[DFT (PBE)] Zn4CdSeTe4 (P4mm): E_f = 0.00 eV atom⁻¹
[HSE06 hybrid DFT] YSc4N5 (I4/mmm): calculated direct gap E_g,dir = 1.044 eV
[DFT (PBE)] ScLuAl₂O₆ (P3̄m1, no. 164), +2.25% [0001]/[11̄00] shear strain: strain energy E_s = 2.334 meV/atom, tangential stress = 3.044 GPa
[DFT-LDA] RbCdBr₃ (Pm3̄m, no. 221): average electron effective mass = 0.14 m₀
[DFT (PBEsol)] WMoS4, sheet, -1.5% biaxial strain in its plane: mean NN distance = 2.385 Å, height difference Δz between the highest and lowest atoms = 3.161 Å, minimum first-shell distance around Mo = 2.384 Å, longest Mo–X distance (X = first-shell neighbor) = 2.388 Å
[rVV10] CdSb (P4/mmm, no. 123) (remark: doubtful): ⟨v_F⟩ = 10.05 10⁵ m/s
[PBE+D3(BJ)] As (Cmce), at 2 GPa: V/N = 20.6 A^3/atom [observed: As (Cmce) at ambient pressure: volume = 22.13 Å³/atom (diffraction)]
[DFT (PBEsol)] CO₂ (C2, no. 5): unit cell dimension a = 6.060 Å, lattice parameter b = 9.992 Å, cell length c = 4.008 Å, ρ = 2.643 g/cc, mean NN distance = 1.387 Å, β (conventional cell) = 114.3 degrees [observed: CO2 (solid, Pa-3): density = 1564 kg/m³ (194.75 K, solid at sublimation point)]